{"formula": "TiHf₂GeO₈", "sg": "Cm, monoclinic", "xc": "PBE0", "theoretical E_g (direct) [eV]": 5.439}
{"formula": "lithium arsenide (Li₃As)", "sg": "P6₃/mmc, hexagonal", "xc": "DFT-PBEsol", "remark": "doubtful", "average nearest-neighbour interatomic distance [angstrom]": 2.545}
{"formula": "anti-Ruddlesden-Popper Ca4Sb2O", "sg": "I4/mmm", "case": "+1.6% biaxial strain in the (001) plane", "xc": "DFT-PBEsol", "electron band mass [m_e]": 0.22}
{"formula": "In₂PAs", "sg": "P4̄m2, tetragonal", "case": "+2% uniaxial strain along [001]", "xc": "DFT-r2SCAN", "remark": "without LO-TO splitting", "top zone-centre optical mode [cm-1]": 297}
{"formula": "Ni₂CuZn₃ intermetallic", "sg": "P4/mmm, tetragonal", "case": "-2% biaxial strain in the (110) plane", "xc": "DFT-PBEsol", "strain along the (110) plane normal [%]": 1.935}
{"formula": "In4P3As", "sg": "R-3m", "xc": "DFT-PBEsol", "V/N [A^3/atom]": 20.9}
{"formula": "MnTe", "sg": "Cmcm", "case": "+3% biaxial strain in the (001) plane", "expt.": "unstrained MnTe (P63/mmc): volume = 25.08 Å³/atom (diffraction)", "xc": "CHGNet 0.3.0 (machine-learned potential)", "remark": "doubtful", "V/N [A^3/atom]": 23.3}
{"formula": "Pt2NiCd", "sg": "C2/m", "case": "-0.5% biaxial strain in the (010) plane", "xc": "DFT (LDA)", "lattice parameter a [angstrom]": 9.012, "length of lattice vector b [angstrom]": 2.786, "lattice parameter c [angstrom]": 4.692, "density [g/cm³]": 16.20, "average nearest-neighbour interatomic distance [angstrom]": 2.650, "smallest first-neighbour distance of platinum [angstrom]": 2.626}
{"formula": "niobium molybdenum selenide (NbMoSe₄)", "sg": "Cm, monoclinic", "case": "-1.5% uniaxial strain along [100]", "xc": "r2SCAN+D3(BJ)", "V/N [A^3/atom]": 20.7}
{"formula": "gallium aluminum oxide (GaAlO₃)", "case": "2D slab", "xc": "DFT-HSE06", "theoretical E_gap [eV]": 3.12}
{"formula": "tin monoxide (SnO)", "sg": "Cmce, orthorhombic", "case": "started as Cmc21", "expt.": "SnO (P4/nmm): volume = 17.46 Å³/atom (diffraction)", "xc": "vdW-DF", "V/N [A^3/atom]": 21.3}
{"formula": "YBi2O4Cl", "sg": "P4/mmm", "xc": "MACE-MPA-0 (machine-learned potential)", "bulk elastic modulus [GPa]": 67}
{"formula": "fcc platinum", "expt.": "volume = 15.08 Å³/atom (diffraction)", "xc": "DFT-PBE", "V/N [A^3/atom]": 15.6}
{"formula": "titanium nickel germanide (TiNiGe₂)", "sg": "Pmn2₁, orthorhombic", "case": "-2.25% biaxial strain in the (001) plane", "xc": "DFT-r2SCAN", "V/N [A^3/atom]": 14.3}
{"formula": "α-aluminum oxide", "sg": "R3̄c, rhombohedral", "case": "-3.6% biaxial strain in the (0001) plane, other dimensions held", "expt.": "unstrained Al2O3 (R-3c): electronic permittivity = 3.1 (single crystal, 300 K)", "xc": "DFT-PBE", "frequency of the lowest Γ-point optical mode (negative values denote imaginary frequencies) [cm-1]": 318.7, "direction-averaged optical dielectric constant": 3.172}
{"formula": "GaAlSc₂Mg₂O₈", "sg": "Pm, monoclinic", "case": "+0.8% uniaxial strain along [100]", "xc": "DFT (LDA)", "V/N [A^3/atom]": 10.7}